Computed values

## antifluorite Li2Se (Fm-3m)
HSE06@PBE results
calculated lowest direct band-gap energy E_dir: 4.292 eV

## rhombohedral Ga2AlInO6 (R3), (0001) plane strained biaxially by -2%
DFT-PBE results
cell volume per atom: 10.2 Å³/atom

## Zr3Sn3N8 (P-6)
DFT-PBEsol results
calculated energy gap: 1.05 eV

## monoclinic ordered Si0.5Ge0.5O2 (P21)
DFT-r2SCAN results
cell volume per atom: 15.4 Å³/atom

## TaMoS3Se (P3m1), -0.5% biaxial strain in the (0001) plane
optB88-vdW results
calculated energy gap: 0.00 eV

## CdZnTi2O6 (R3), -1% biaxial strain in the (0001) plane
DFT-PBEsol results
calculated lowest direct band-gap energy E_dir: 3.138 eV

## cubic SiCu3 (Pm-3m), lattice fixed to that of PtCu3
DFT-PBE results
average nearest-neighbor distance: 2.641 Å
Si-site bond length averaged over the 12 nearest neighbours: 2.641 Å

## rhombohedral tetraindium tritelluride (In4Te3) (R-3m)
DFT (LDA) results
electronic density of states near the Fermi level (within about 0.2 eV): 0.472 states/eV per atom

## ZrCrMnOs (I-4m2)
DFT (LDA) results
remark: doubtful: it includes the strain energy of another functional's geometry
formation energy: 0.14 eV atom⁻¹

## Cu2ZnGeTe4 (I-42m)
DFT-r2SCAN results
cell volume per atom: 27.2 Å³/atom

## monoclinic LaScTiBiO6 (Pm), at 2 gigapascals
RPBE results
cell volume per atom: 14.8 Å³/atom

## cubic rubidium germanium bromide (RbGeBr3) (Pm-3m), at 2 gigapascals
PW91 results
G_Hill: 14.67 GPa
E_VRH: 38.09 GPa
elastic modulus C11: 67.79 GPa
elastic modulus C12: 13.40 GPa
elastic modulus C44: 9.45 GPa

## rhombohedral ordered Ga0.5Al0.5Sb (R3m)
GW (G0W0@PBE) results
calculated energy gap: 0.66 eV

## bixbyite In2O3 (Ia-3), -2% biaxial strain in the (001) plane
DFT-r2SCAN results
energy difference ΔE with respect to the unstrained lattice: 8.802 meV/atom
mean biaxial stress (tension positive): -5.246 GPa

## hexagonal indium monotelluride (InTe) (P63/mmc)
PBE+D3(BJ) results
elastic modulus C33: 35.23 GPa
elastic modulus C44: 8.84 GPa
ν_H: 0.265

## trigonal ordered MgSe0.25Te0.75 (P3m1), (0001) plane strained biaxially by -1%
PW91 results
energy difference ΔE with respect to the unstrained lattice: 1.385 meV/atom
mean biaxial stress (tension positive): -0.642 GPa

## cubic perovskite barium titanate
PBE0 results
calculated lowest direct band-gap energy E_dir: 3.930 eV
experimental value: band gap = 3.41 eV (thermal gap from high-temperature equilibrium conductivity (above 600 C), conductivity minimum vs PO2)

## trigonal Cd5HgS2Se4 (P3m1)
HSE06@PBE results
calculated energy gap: 1.04 eV

## tetragonal RuNiAl2 (P4/mmm), uniaxial strain ε = +3.6% along [001]
DFT-PBEsol results
cell volume per atom: 12.7 Å³/atom

## tetragonal LaTaTe (P4/nmm)
PW91 results
electronic density of states near the Fermi level (within about 0.2 eV): 1.578 states/eV per atom

## m-hafnium oxide, uniaxial strain ε = +1% along [010]
DFT-PBE results
average Poisson strain: -0.395 %

## orthorhombic Mn2FeCo (Pmmm), +1.5% (001) biaxial strain, out-of-plane dimension fixed
DFT (LDA) results
net magnetic moment μ: 1.60 μ_B/atom

## monoclinic ordered GeS0.5Te0.5 (Cm), uniaxial strain ε = -1.2% along [100]
DFT-HSE06 results
calculated lowest direct band-gap energy E_dir: 0.948 eV

## cubic TlO4Cl (F-43m)
DFT-HSE06 results
calculated energy gap: 6.29 eV

## ScInN2 (R-3m), -1.5% uniaxial strain along [0001]
DFT-PBE results
electron effective mass: 0.74 m₀

## monoclinic Bi4O4SeTe (C2/m), uniaxial strain ε = +1.5% along [001]
DFT-PBE results
cell volume per atom: 20.1 Å³/atom

## rhombohedral nickel oxide (NiO) (R-3m), (0001) plane strained biaxially by +1%
DFT-PBEsol results
largest single-site spin moment (m_max): 1.322 Bohr magnetons
energy difference ΔE with respect to the unstrained lattice: 1.095 meV/atom
mean biaxial stress (tension positive): 2.459 GPa
experimental value: unstrained NiO (rhombohedral, R-3m): ordered moment = 2 μB (for Ni, neutron diffraction)

## monoclinic Cs2O6IBr (Cm), (001) plane strained biaxially by -3%
GW (G0W0@PBE) results
calculated energy gap: 4.85 eV

## HfZrO4 (P21/c), on the lattice of HfVO4
DFT-PBE results
calculated energy gap: 4.05 eV

## akimotoite (MgSiO3) (R-3), +2% uniaxial strain along [0001]
rigid-ion Morse (force field) results
remark: without LO-TO splitting
ω_max(Γ): 902 cm-1
experimental value: unstrained MgSiO3 (R-3): highest zone-centre phonon = 802 cm⁻¹ (powder, 293 K, Raman spectroscopy)

## InAgO (F-43m)
DFT-PBE results
remark: without LO-TO splitting
ω_max(Γ): 110 cm-1

## SiGe (Imm2), +0.8% uniaxial strain along [100]
DFT-r2SCAN results
calculated energy gap: 0.55 eV
experimental value: Si0.5Ge0.5 (alloy, amorphous): optical gap = 1.43 eV (film, hydrogenated a-Si,Ge:H, about 50 at.% Ge, magnetron sputtered, Tauc plot)